Calculated properties

Crystal, Space group, Case, Functional, Remark, Result, lab value
Ga4Se3S, Cm, -, r²SCAN+D3(BJ), -, average spacing between adjacent layers 7.975 Å, -
CuPt-ordered InAlP2, #160, -, PBEsol, -, atomic volume 23 Å^3/atom, -
HgIn2S4 (mercury thioindate), #227, -, r2SCAN, -, atomic volume 23 Å^3/atom, volume 22.57 Å³/atom (diffraction)
VSi2, -, "(0001) film, about 11 Å thick, with Mo for the outermost V", PBEsol, doubtful, electron work function 4.3 eV, -